Calculated properties

compound; space group; case; functional; result; experimental value
BaO4Zn3; No. 4; -; r2SCAN; theoretical band gap 1.51 eV; -
MnO4Sn; No. 14; -; r2SCAN+U; net magnetic moment 0.00 μB/atom; -
CuO2Ru; No. 11; -; r2SCAN; volume 11.3 Å³/atom; -
NaFeS2; I-42d; -; r2SCAN; net magnetic moment 0.00 μB/atom; -
AlFe8Hf2Ta(0 0 1) surface; No. 115; -; r2SCAN; surface energy 2.43 J/m2; -
GaH7RbSm; No. 4; -; r2SCAN; volume 15.0 Å³/atom; -
VCrSn; P4/nmm; -; r2SCAN; formation energy 0.01 eV/atom; -
zinc silicate-III; -; -; PBEsol; net magnetic moment 0.00 μB/atom; -
Ni2Sc2Te5; C2/m; -; r2SCAN+rVV10; "density 6.02 g/cm³; energy above competing phases 122 meV/atom; cohesive energy 4.19 eV/atom; states at Fermi level 0.31 per eV per atom"; -
MgSe3Zr; No. 11; -; r2SCAN+rVV10; "density 4.90 g/cm³; energy above competing phases 13 meV/atom; cohesive energy 4.70 eV/atom"; -
InMoO3; R3c; start: HSE06; DFT (HSE06); band gap of the HSE06 run from which G0W0 starts 1.13 eV; -
O4RuTc; No. 4; double counting: fixed, bands: r2scan, kelvin: 600; r2SCAN+DMFT at 600 K with a fixed double counting, paramagnetic; "paramagnet's gap by DMFT 0.0 eV; paramagnet's largest lasting local moment along one axis by DMFT 0.50 μB; largest instantaneous local moment along one axis by DMFT 1.79 μB"; -
AlCuSn2; No. 44; -; r2SCAN; volume 24.9 Å³/atom; -
alpha-B2O3; P3121; (01-11) surface; r2SCAN; ionization energy 8.48 eV; -
NiAs-type cobalt arsenide; -; -; r2SCAN+rVV10; formation energy -0.19 eV/atom; CoAs (CoP type, Pnma): formation enthalpy -13.6 kcal/mol, or -0.295 eV/atom (298 K)
FeZrF7; Fddd; -; r2SCAN+U+rVV10; "largest atomic moment 4.07 μB; magnetisation 0.00 T; lead of parallel spins over the best other order -2 meV per magnetic atom"; -
hohmannite (Fe2O(SO4)2·8H2O); -; -; r2SCAN+U+rVV10; bulk modulus 35 GPa; -
NiO5SrY2; No. 62; -; r2SCAN+U; "largest atomic moment 1.63 μB; magnetisation 0.00 T; lead of parallel spins over the best other order -31 meV per magnetic atom"; -
delafossite copper tantalum nitride; No. 166; -; B3LYP; net magnetic moment 0.00 μB/atom; -
CuO3Ru; No. 2; -; r2SCAN; volume 10.8 Å³/atom; -
O4ScTc; No. 109; -; r2SCAN; bulk modulus 211 GPa; -
BaNbSe5Zr; No. 1; -; r2SCAN; "density 5.08 g/cm³; energy above competing phases 45 meV/atom; cohesive energy 4.90 eV/atom; states at Fermi level 0.18 per eV per atom"; -
Ca5Nb3O12; No. 2; -; r2SCAN; "density 4.42 g/cm³; energy above competing phases 39 meV/atom; cohesive energy 6.36 eV/atom"; -
MnFe3F10; C2/m; -; r2SCAN+U; theoretical least direct gap 1.09 eV; -
Ga2Mg3N4; No. 12; -; r2SCAN; "density 4.41 g/cm³; cohesive energy 3.93 eV/atom"; -
cubic N2O4; Im-3; no spin; r2SCAN+rVV10; volume 12.2 Å³/atom; N2O4 (Im-3): volume 12.94 Å³/atom (100 K, diffraction)
CoRuSiV; No. 129; -; r2SCAN; volume 12.1 Å³/atom; -
Fe11Si5; No. 221; -; r2SCAN; volume 10.6 Å³/atom; -
Se4V3; No. 12; -; r2SCAN+rVV10; "largest atomic moment 1.97 μB; magnetisation 0.00 T; size of the spin polarisation at Fermi level 0.00 %; lead of parallel spins over the best other order -60 meV per magnetic atom"; -
Mg5NiTe8Zn2; No. 44; -; r2SCAN; formation energy -0.76 eV/atom; -
Ag5HgTi; No. 11; -; r2SCAN; volume 17.8 Å³/atom; -
Tl2Cd3Te4; P-3m1; -; r2SCAN+rVV10; bulk modulus 29 GPa; -